Calculated properties

* Ta$_{2}$W$_{3}$CN$_{4}$ (P-6m2, No. 187): PET-OMat-S (machine-learned potential) elastic stiffness constant C$_{44}$ 98.73 GPa, Poisson's ratio from the Hill-averaged bulk and shear moduli 0.310, polycrystalline longitudinal elastic wave velocity v$_{l}$ 5.904 km/s, polycrystalline transverse sound velocity 3.099 km/s, Debye temperature (elastic) 468.1 K
* Zr$_{2}$Zn$_{2}$Al$_{3}$In (Fmmm, No. 69): r2SCAN+SOC (remark: doubtful: it includes the strain energy of another functional's geometry) ΔH$_{mix}$ relative to ZrZnAl$_{2}$ (P4/mmm) and ZrZnIn$_{2}$ (P4/mmm) 25.05 meV atom⁻¹
* scheelite-type KTcO$_{4}$: PBEsol a-axis length 5.654 Å, c-axis length 12.59 Å, mass per unit volume 3.316 g/cm^3, mean nearest-neighbor separation 1.890 Å [expt.: a = 5.63, c = 12.867 Å]
* MgZnSe2 (P3m1): PBEsol (remark: without LO-TO splitting) highest phonon wavenumber at q = 0 (without LO–TO splitting) 292 1/cm
* CrCu3 (Pm-3m): r2SCAN (remark: not the ground state) magnetization M 1.10 μ_B/atom
* In$_{5}$Al$_{2}$P$_{4}$As$_{3}$ (R3m, No. 160), +2.4% (0001) biaxial strain: HSE06 lowest Γ-point phonon frequency excluding acoustic modes (imaginary reported as negative) 31.81 1/cm
* CaRu$_{2}$Ga$_{3}$ (P6/mmm, No. 191): PBEsol elastic stiffness constant C$_{33}$ 259.5 GPa, elastic stiffness constant C$_{44}$ 60.94 GPa, directionally averaged bare plasma frequency 3.724 eV, in-plane Drude plasma frequency 2.671 eV, c-axis unscreened plasma energy 5.228 eV, bulk resistivity × MFP, directional mean 17.68 10⁻¹⁶ Ω m²
* YScNb$_{2}$Ge$_{2}$ (P4mm, No. 99): SCAN atomic volume 20.1 Å³ per atom
* Cu$_{2}$CdSiSe$_{2}$Te$_{2}$ (C2, No. 5): HSE06 atomic volume 25.4 Å³ per atom
* AgBSe$_{2}$ (C2/c, No. 15): r2SCAN+rVV10 (remark: doubtful: it relaxed to a cell whose proportions differ from the given one's by over 8%) formation energy from the elements -0.09 eV atom⁻¹
* Ba$_{4}$O$_{3}$ (P-43m, No. 215), +3.6% (111) biaxial strain: LDA strain-induced change in total energy 11.38 meV atom⁻¹, mean in-plane stress σ$_{∥}$ (positive = tensile) 1.737 GPa
* Rb$_{2}$Pb$_{2}$STe$_{2}$ (C2/m, No. 12): r2SCAN directional harmonic mean hole mass ⟨1/m$_{h}$*⟩⁻¹ 0.541 m₀, maximum zone-centre phonon frequency ω$_{max}$ of the modelled cell 203.8 1/cm
* CsCu$_{4}$P$_{3}$ (R-3m, No. 166): optB86b-vdW atomic volume 18.5 Å³ per atom
* LuMoN$_{3}$ (Cmcm, No. 63): PET-OMAD-S (machine-learned potential) formation energy from the elements -0.80 eV atom⁻¹
* RuBr$_{3}$ (C2/m, No. 12): rVV10 (remark: without LO-TO splitting) highest phonon wavenumber at q = 0 (without LO–TO splitting) 222 1/cm
* ordered AuMg$_{0.5}$Zn$_{0.5}$ (P4/mmm, No. 123): PBEsol+SOC (remark: doubtful) mean carrier speed at the Fermi energy 12.20 10⁵ m/s
* Nb3Rh (P4/mmm): PET-OMAD-S (machine-learned potential) formation energy from the elements -0.21 eV atom⁻¹
* ordered Cd$_{0.2}$Zn$_{0.8}$Te (I-4m2, No. 119): HSE06 calculated minimum direct band gap 2.023 eV
* InGa$_{4}$P$_{2}$As$_{3}$ (I-4m2, No. 119): MACE-MPA-0 (machine-learned potential) elastic stiffness constant C$_{44}$ 46.98 GPa, Poisson's ratio from the Hill-averaged bulk and shear moduli 0.281, empirically estimated Vickers hardness 5.210 GPa, polycrystalline longitudinal elastic wave velocity v$_{l}$ 4.878 km/s, polycrystalline transverse sound velocity 2.691 km/s, Debye temperature (elastic) 310.8 K
* Mg$_{4}$CuZn (I422, No. 97): LDA atomic volume 18.1 Å³ per atom
* ordered In$_{0.25}$Ga$_{0.75}$P (P3m1, No. 156): r2SCAN0 calculated minimum direct band gap 2.602 eV
* NaCl-type CdSe: PET-MAD-S 1.6 (machine-learned potential) atomic volume 22.9 Å³ per atom [expt.: CdSe (P63mc): volume = 28.05 Å³/atom (diffraction)]
* ZrTiN (Cmmm, No. 65): TM formation energy from the elements -1.34 eV atom⁻¹
* ordered Sn$_{0.375}$Si$_{0.625}$ (R3m, No. 160): GFN1-xTB (tight binding) atomic volume 25.8 Å³ per atom
* Hf$_{3}$ZrN (Pm-3m, No. 221): PBEsol (remark: without LO-TO splitting) highest phonon wavenumber at q = 0 (without LO–TO splitting) 501 1/cm
* ZnGe (Cm): optB88-vdW (remark: doubtful) mean carrier speed at the Fermi energy 6.387 10⁵ m/s
* K$_{3}$Ag$_{3}$As$_{2}$ (R-3m, No. 166): r2SCAN mass per unit volume 4.440 g/cm^3, mean nearest-neighbor separation 2.900 Å, a-axis length 5.972 Å, c-axis length 21.46 Å, As–neighbour distance averaged over the 3 closest atoms 2.557 Å [expt.: a = 5.99, c = 21.35 Å (diffraction)]
* NiAs-type ScTe, -1% [1-100] uniaxial strain: LDA atomic volume 23.9 Å³ per atom
* AlLa (Pm-3m, No. 221): AM05 atomic volume 26.4 Å³ per atom
* InGa2PSb2 (I-4m2): r2SCAN (remark: doubtful) lattice thermal conductivity in the c direction at 300 K 7.706 W m⁻¹ K⁻¹
* Ti$_{5}$WAu$_{2}$ (P-4m2, No. 115): PBEsol electron-phonon resistivity at 300 K 47.7 uOhm cm
* Zn$_{2}$SnSiN$_{4}$ (I-4, No. 82): r2SCAN directional harmonic mean hole mass ⟨1/m$_{h}$*⟩⁻¹ 1.157 m₀